Simulation summary

K2CN2 (C2/m, No. 12) was studied in r²SCAN, where its electron effective mass equals 0.70 m_e.
ZnAl2Se4 (R-3m) was studied in GW (G₀W₀@r²SCAN), where its theoretical smallest direct gap equals 2.442 eV. In the lab, ZnAl2Se4 (I-4) shows a band gap of 3.52 eV (13 K, optical energy gap).
VCr2InB4 (Pmmm) was studied in MS1, where its formation energy equals -0.27 eV/atom.
intermetallic MnCo3Pd (Imm2, No. 44) (-3.6% biaxial strain in the (010) plane) was studied in HSE, where its density of states within about 0.2 eV of the Fermi level equals 0.316 states/eV per atom, its spin polarisation near the Fermi level equals -28.55 % and its largest spin moment on one atom equals 3.691 μB.
MoSnS2Se2 (C2/m, No. 12) (on the lattice of HfSnS2Se2) was studied in vdW-DF3-opt2, where its density of states within about 0.2 eV of the Fermi level equals 0.404 states/eV per atom.
Within OFR2, Hf3Zr3PdSb2 (P-62m) (+4.5% biaxial strain in the (0001) plane, other dimensions held) is found to have a density of states within about 0.2 eV of the Fermi level of 0.564 states/eV per atom, an energy relative to the unstrained cell of 75.35 meV/atom and a mean in-plane stress, positive in tension of 11.57 GPa.
intermetallic ZrPdAuIn (F-43m, No. 216) (+2% biaxial strain in the (111) plane) was studied in HSE, where its density of states within about 0.2 eV of the Fermi level equals 0.336 states/eV per atom and its mean Fermi velocity equals 7.536 10⁵ m/s.
Within r²SCAN0, CsO2Cl (Cmcm) is found to have a theoretical band gap of 5.31 eV.
Within WC, the platinum germanide Pt2Ge3 (P-3m1, No. 164) (remark: doubtful: it includes the strain energy of another functional's geometry) is found to have a formation energy of -0.26 eV/atom.
Within r²SCAN, AgBC4N4 (P-43m, No. 215) (+1.6% biaxial strain in the (001) plane, other dimensions held) is found to have a median energy of the optical transitions of 8.179 eV, an energy relative to the unstrained cell of 1.447 meV/atom and a mean in-plane stress, positive in tension of 1.110 GPa.
the cerium cobalt nickel antimonide CeCoNiSb2 (P4/nmm, No. 129) was studied in r²SCAN, where its theoretical band gap equals 0.00 eV.
NiMo8 (I4/mmm) was studied in r²SCAN, where its density equals 10.05 g/cm³, its mean distance to the nearest neighbour equals 2.677 Å, its lattice constant a equals 9.291 Å, its lattice constant c equals 3.161 Å and its mean distance from the Ni site to its 8 nearest neighbours equals 2.681 Å.